DFT results

[AMSET without the carriers' screening of phonons (r²SCAN's bands fitted to HSE06's, with spin-orbit coupling)] CuGa2AsS2 [I-4m2]: fraction of electron scattering due to polar phonons in the pure crystal at 600 K = 95 %, n-type power factor anisotropy at 600 K (AMSET, best-axis peak over worst-axis value at the same doping) = 1.2, maximum n-type power factor along the best axis at 600 K (AMSET) = 8.6 μW/(cm K²), electrical conductivity at an electron concentration of 10¹⁹ cm⁻³ and 600 K (AMSET) = 261 S/cm, electron mobility at n = 10¹⁹ cm⁻³ and 600 K (AMSET) = 163 cm²/(V s)
[HSE06] tetragonal ordered ZnTe0.5S0.5 [P-4m2, tetragonal]: E_form = -0.73 eV/atom
[Boltzmann equation in r²SCAN+U] orthorhombic rubidium vanadium oxide (Rb2VO3) [Cmce, orthorhombic], temperature: 300 (remark: without scattering by spins): average lattice thermal conductivity at 300 K (r2SCAN+U) = 1.34 W/m·K, smallest principal value of the lattice thermal conductivity tensor at 300 K from the Boltzmann transport equation with r²SCAN+U = 1.01 W/m·K, κ_lat anisotropy ratio (max/min) at 300 K from BTE calculations using r2SCAN with a Hubbard U correction = 1.87
[r²SCAN+rVV10] LiCr(PO4)F [P-1] (remark: the magnetic order is undecided): net magnetic moment μ = 0.38 μB per atom
[r²SCAN+rVV10] Ca3CdTe4 [P-43m]: elastic shear modulus = 4 GPa, Young's modulus E = 13 GPa
[r2SCAN] orthorhombic FeSiB [Cmcm, orthorhombic]: volume per atom = 10.0 Å3/atom
[r²SCAN+U] NiHfF6 [R-3], (01-12) surface: surface formation energy = 0.46 J/m2
[r²SCAN+rVV10] rhombohedral ordered InSe0.75S0.25(01-15) surface [R3m, rhombohedral]: surface formation energy = 0.49 J/m2
[r²SCAN+rVV10] orthorhombic calcium cadmium selenide (CaCdSe2) [Pmn21, orthorhombic]: elastic shear modulus = 7 GPa, Young's modulus E = 20 GPa
[r²SCAN, from the Fermi surface] rhombohedral indium selenide (In3Se2) [R-3m, rhombohedral]: average unscreened plasma frequency = 3.61 eV
[r2SCAN] kesterite Ag2FeSnS4: volume per atom = 22.9 Å3/atom; vs lab value: Ag2FeSnS4 (I-42m): volume 22.57 Å³/atom (diffraction)
[r2SCAN] Ra3Mo2O9 [R-3c]: max. principal κ_L (300 K, BTE, r2SCAN) = 1.19 W/m·K